First-principles data

MnZn4Se5 (R3m) | DFT (r2SCAN) | ab-plane hole mass: 2.9 m_0 | c-axis hole effective mass: 11 m_0
Ba5Ga5Bi (P-6m2) | DFT (r2SCAN) | interband part of Im ε(ω) at a photon energy of 3 eV: 14 | interband part of Im ε(ω) at a photon energy of 5 eV: 4.5
Cd(CH4N2S)2(SCN)2 (P-1) | r2SCAN+rVV10 | bulk modulus of elasticity: 18.7 GPa
Pu2ThRb3Te6 (C2/m) | r2SCAN+rVV10 | ΔH_f: -1.47 eV per atom
Rh4Ca2GeP3 (P-4m2) | DFT (r2SCAN) | interband part of Im ε(ω) at a photon energy of 3 eV: 8.2 | interband part of Im ε(ω) at a photon energy of 5 eV: 6.6
InZn10Ca (Pmmm) | DFT (r2SCAN) | number of electrons in occupied 3d states per Zn atom: 10 | zinc 3d band centre (filled states only, Fermi level at zero): -7.85 eV | number of electrons in occupied 5s states per In atom: 1.8 | indium 5s band centre (filled states only, Fermi level at zero): -5.14 eV | number of electrons in occupied 5p states per In atom: 2.9 | indium 5p band centre (filled states only, Fermi level at zero): -3.51 eV
Y3Ni2Sn7 (Cmmm) | DFT (r2SCAN) | interband part of Im ε(ω) at a photon energy of 3 eV: 15 | interband part of Im ε(ω) at a photon energy of 5 eV: 8.3
InCuSm (P-62m) | DFT (r2SCAN) | V_zz(In): -5.82 ×10²¹ V/m² | asymmetry parameter η of the In EFG tensor: 0.64 | In quadrupolar coupling constant C_Q (absolute value): 109 MHz | highest zero-field quadrupole resonance frequency of the In nuclei: 17.5 MHz
Al3Rh2Mn (P4/mmm) | DFT (r2SCAN) | interband part of Im ε(ω) at a photon energy of 3 eV: 10 | interband part of Im ε(ω) at a photon energy of 5 eV: 6.1
Au5Ba (R32) | DFT (r2SCAN) | N(E_F) including spin-orbit coupling: 0.28 per eV per atom
MnGa2O4 (Fd-3m) | hybrid DFT (HSE06) | max abs(m) in Mn atomic spheres: 4.06 Bohr magnetons; vs expt.: ordered moment 3.6 μB (cubic, for Mn, 4.2 K)
AuIrSr4 (P4/mmm) | DFT (r2SCAN) | mean atomic volume: 33.9 Å³ per atom
PtEuGe3 (I4mm) | DFT (r2SCAN) | total magnetic moment per atom: 0.00 μ_B/atom; vs expt.: saturation moment per atom 1.3 μB (BaNiSn3-type tetragonal, single crystal, in a saturating field, 1.85 K, magnetisation)
Ca3LiP2H (Pnma) | DFT (r2SCAN) | effective electron mass in the a direction: 0.76 m_0 | m_e* along b: 1.0 m_0 | effective mass of electrons along the crystallographic c axis: 6.1 m_0
NaCeIrH6 (F-43m) | DFT (r2SCAN) | interband part of Im ε(ω) at a photon energy of 3 eV: 0.89 | interband part of Im ε(ω) at a photon energy of 5 eV: 1.9
Sn4RhNi3Ca2 (P-4m2) | DFT (r2SCAN) | spin contribution to the total magnetic moment with SOC: 0.39 μB per formula unit
C5H11F3N2 (P-1) | r2SCAN+rVV10 | number of electrons in occupied 2p states per F atom: 5.7 | VBM-referenced center of mass of the occupied F 2p partial DOS: -2.85 eV
MoW2Ta8 (C2/m) | DFT (r2SCAN) | reflectance (λ = 450 nm): 49 % | reflectance (λ = 550 nm): 51 % | reflectance (λ = 633 nm): 52 % | reflectance (λ = 650 nm): 52 %
GaPdSc2 (P4/mmm) | DFT (r2SCAN) | interband part of Im ε(ω) at a photon energy of 3 eV: 9.1 | interband part of Im ε(ω) at a photon energy of 5 eV: 13
Sc2Ba2O5 (C2/c) | r2SCAN shifted to the HSE06 gap | refractive index extrapolated to infinite wavelength: 1.89 | high-frequency relative permittivity: 3.57 | refractive index n (λ = 589 nm): 1.93 | birefringence Δn at long wavelengths: 0.066 | birefringence Δn at 589 nm: 0.068 | ν_d: 35
Ba2In3Ga (Cm) | DFT (r2SCAN) | interband part of Im ε(ω) at a photon energy of 3 eV: 15 | interband part of Im ε(ω) at a photon energy of 5 eV: 3.9
AuAg3Ba3 (C2/m) | DFT (r2SCAN) | average net Bader charge per Ba atom: 1.19 e | average net Bader charge per Ag atom: -0.86 e | average net Bader charge per Au atom: -1.01 e
AlCr5S8 (F-43m) | DFT (r2SCAN) | electron density-of-states effective mass: 0.37 m_0 | N_C (300 K): 5.7e+18 per cm³ | CB1–CB2 separation within the CBM spin channel: 0.31 eV | energy separation to the opposite-spin conduction band minimum: 0.14 eV | hole effective mass m_h*: 6.4 m_0 | m*_DOS,h: 16 m_0
Ni9LaSi2 (I41/amd) | DFT (r2SCAN) | reflectance (λ = 450 nm): 59 % | reflectance (λ = 550 nm): 64 % | reflectance (λ = 633 nm): 66 % | reflectance (λ = 650 nm): 66 %
Sr2Pt6GeP (Pmmn) | DFT (r2SCAN) | optical absorption per unit volume of a small spherical particle in water between 400 and 700 nm: 20 μm²/μm³ | optical absorption per unit volume of a small spherical particle in water between 700 and 1350 nm: 7.1 μm²/μm³
Tl6MoO12 (R-3) | DFT (r2SCAN) | ⟨V_Bader⟩(Tl): 15.8 Å^3 | ⟨V_Bader⟩(Mo): 8.6 Å^3 | ⟨V_Bader⟩(O): 12.9 Å^3
Heusler MnFe2Ge | DFT (r2SCAN) | mean atomic volume: 12.1 Å³ per atom
Ga7Ag5Sr (Imm2) | DFT (r2SCAN) | number of electrons in occupied 4d states per Ag atom: 9.8 | silver 4d band centre (filled states only, Fermi level at zero): -5.48 eV | number of electrons in occupied 4s states per Ga atom: 1.3 | gallium 4s band centre (filled states only, Fermi level at zero): -6.09 eV | number of electrons in occupied 4p states per Ga atom: 2.3 | gallium 4p band centre (filled states only, Fermi level at zero): -3.55 eV
PdMg8Si2 (C2/m) | DFT (r2SCAN) | real part of the dielectric function at 633 nm: -0.68 | imaginary part of the dielectric constant at a wavelength of 633 nm: 29
Fe2VGa (P4/mmm) | DFT (r2SCAN) | nearest-neighbour bond length d(Fe–Ga): 2.52 angstrom | nearest-neighbour bond length d(Fe–V): 2.52 angstrom
ZrAl2Sr3O9 (P-3m1) | DFT (r2SCAN) | ΔH_f: -3.08 eV per atom
MoSnRbF6 (Imma) | r2SCAN+U | Neel temperature: 4.3 K | mean-field ordering temperature: 8.7 K | Curie-Weiss temperature θ_CW: 6.0 K | spin-wave bandwidth: 2.7 meV | fastest spin-wave speed: 0.36 km s⁻¹ | lowest magnon velocity: 0.14 km s⁻¹